Computed values

## copper gold tantalum selenide Cu3Au3Ta2Se8 [C222, No. 21]
phonons at Γ and the response to a field (r2SCAN) results
low-frequency dielectric constant used as input to AMSET: 7.5
effective polar-optical-phonon (POP) energy: 16 meV

## manganese vanadium oxide MnVO4 [C2/m, No. 12]
r2SCAN+U results
rigidity modulus: 50 GPa
E-modulus: 130 GPa

## K5Co8S10 [P1]
r²SCAN results
net magnetic moment μ: 0.22 μ_B/atom

## magnesium tantalum nitride Mg2TaN2 [R-3m, No. 166]
r2SCAN+rVV10 results
atomic volume: 12.5 Å^3/atom

## Ru2B [P42/mnm]
HSE06 results
calculated density: 9.50 g/cc
E_hull (compound itself excluded from the hull): 406 meV/atom

## Ca-Rh-Cu-Zn compound CaRh3CuZn [P-6m2, No. 187]
r²SCAN results
atomic volume: 16.4 Å^3/atom

## mercury molybdenum telluride HgMo2Te4 [R-3m, No. 166]
r2SCAN+rVV10 results
rigidity modulus: 22 GPa
E-modulus: 54 GPa

## zirconium telluride Zr3Te2 [I4/mmm, No. 139]
r2SCAN+D4 results
calculated density: 6.75 g/cc
E_hull (compound itself excluded from the hull): 37 meV/atom
N(E_F): 0.37 per eV per atom

## InSb2O6 [P42/mnm, No. 136]
r2SCAN+rVV10 results
polarization contrast in reflectance at 633 nm: 0 points
avg. imaginary dielectric constant from band-to-band transitions (800–2500 nm): 2.0
mean absorption cross section per unit volume of a small sphere in water at wavelengths from 700 to 1350 nm: 27.4 μm² per μm³
mean absorption cross section per unit volume of a small sphere in water at wavelengths from 400 to 700 nm: 5.1 μm² per μm³

## CdI2-type silicon(IV) sulfide
ensemble Monte Carlo (on r2SCAN's valleys corrected by HSE06) results
electron drift mobility in the field direction from Monte Carlo simulation: 210 cm²/Vs
average carrier energy for electrons under a 100 kV/cm applied field: 0.060 eV
average electron velocity over the first 50 nm at 100 kV/cm: 1.03 10⁷ cm/s
electron drift velocity at 100 kV/cm: 1.06 10⁷ cm/s

## Cd2AsI [I-42d, No. 122], (101) facet
r2SCAN+rVV10 results
surface energy: 0.35 J/m²

## calcium nickel oxide CaNi2O4 [P2/c, No. 13], (10-1) facet
r²SCAN results
surface energy: 0.66 J/m²

## Ni2SiO4 (dinickel orthosilicate) [Fd-3m, No. 227]
r2SCAN+U+rVV10 results
formation energy from the elements: -2.04 eV per atom
experiment: formation enthalpy = -1390 kJ/mol (powder, 298.15 K)

## AgInTeSe [I212121, No. 24]
r2SCAN+D4 results
atomic volume: 30.6 Å^3/atom

## fluorite TiO2 [Fm-3m], (210) surface
r²SCAN results
remark: perhaps lowered by a distortion
surface energy: 0.43 J/m²
experiment: TiO2 (rutile, P42/mnm): mean surface energy = 2.2 J/m² (surface enthalpy)

## NaLiCu2Sn4Te4Se2 [P3m1, No. 156]
HSE06 results
net magnetic moment μ: 0.00 μ_B/atom

## cubic antiperovskite Sr3SiO
r2SCAN+rVV10 results
calculated density: 4.04 g/cc
E_hull (compound itself excluded from the hull): 12 meV/atom
cohesive energy per atom: 4.21 eV per atom

## monoclinic tungsten(IV) oxide
r2SCAN+U results
atomic volume: 11.4 Å^3/atom
experiment: volume = 11.09 Å³/atom (diffraction)

## Ga4Ge2As4H5BrCl4 [P3m1, No. 156], gap: HSE06, wavelength: 589, thickness: 500
an independent-particle absorption spectrum with spin-orbit coupling (r2SCAN, with HSE06's shift) results
theoretical energy of the absorption threshold above the fundamental gap, including spin–orbit interaction: 0.19 eV
refractive index n at 589 nm (with SOC): 2.64
birefringence at 589 nm with SOC: 0.705

## Na3In2Hf4N8F [P-3m1, No. 164]
r2SCAN, harmonic results
lowest zone-centre optical mode frequency calculated with r2SCAN (negative if imaginary): 27 1/cm
ω_max(Γ) (r2SCAN, no LO-TO splitting): 626 1/cm
r2SCAN frequency of the softest cell-doubling mode (imaginary shown as negative): 16 1/cm
phonon ω_min (r2SCAN, negative if imaginary, else 0): 0 1/cm
highest phonon frequency calculated with r2SCAN: 679 1/cm
⟨ω_ph⟩ (r2SCAN): 314 1/cm

## TlNbSe3 [P212121], temperature: 300
r2SCAN+rVV10 results
lattice thermal conductivity κ_L in the c direction at 300 K from the phonon BTE with the r2SCAN functional: 0.35 W/(m·K)

## CaHfSi2O7 [C2]
HSE06 results
theoretical E_g: 6.95 eV

## Sr3SnSe2S2 [P4mm, No. 99]
r2SCAN+rVV10 results
calculated density: 4.41 g/cc
cohesive energy per atom: 4.55 eV per atom

## Ti4WSiB2 [I4/mcm, No. 140]
r²SCAN results
rigidity modulus: 118 GPa
E-modulus: 291 GPa

## CsTiMoO4(AsO4) [P3]
DD-r2SCANH with spin-orbit coupling results
DD-r²SCANH E_g(min. direct) − E_g(fundamental): 0.00 eV

## thallium tin sulfide Tl2Sn2S5 [C2/c, No. 15]
r2SCAN+rVV10 results
formation energy from the elements: -0.51 eV per atom

## lutetium gallium oxide LuGaO3 [R-3, No. 148]
r²SCAN results
maximum directional lattice thermal conductivity at 300 K from the Boltzmann transport equation with r2SCAN: 7.31 W/(m·K)

## lithium vanadium boride LiV3B8 [P6/mmm, No. 191]
r²SCAN results
rigidity modulus: 159 GPa
E-modulus: 377 GPa

## Ba4PbBi3O12 [R-3]
r²SCAN results
polarization contrast in reflectance at 555 nm: 1 points

## Y3GeSe2 [Immm, No. 71]
phonons alone in r2SCAN, at 300 K results
r2SCAN electron mean free path at 300 K, including any spin-orbit correction: 11.6 nm
resistivity due to phonon scattering at 300 K, calculated with the r2SCAN functional and any correction for spin-orbit interaction: 20.01 micro-ohm cm

## α-cupric molybdate, temperature: 300
HSE06 results
remark: without scattering by spins
HSE06 BTE lattice thermal conductivity κ_L in the best-conducting direction at 300 K: 1.92 W/(m·K)
direction-averaged LTC in the isotopically pure limit at 300 K (phonon BTE at the HSE06 level): 1.42 W/(m·K)
lattice thermal conductivity along the a axis at 300 K from the Boltzmann transport equation with HSE06: 1.90 W/(m·K)
κ_ph,b (300 K, HSE06 BTE): 1.19 W/(m·K)
phonon thermal conductivity along c at 300 K from Boltzmann transport calculations with the HSE06 hybrid functional: 1.04 W/(m·K)

## Al2B3 [R-3m], spin-orbit: if heavy
anisotropic Eliashberg theory in r2SCAN results
superconducting transition temperature from anisotropic Eliashberg theory in r2SCAN, including any correction for spin-orbit coupling: 5.4 K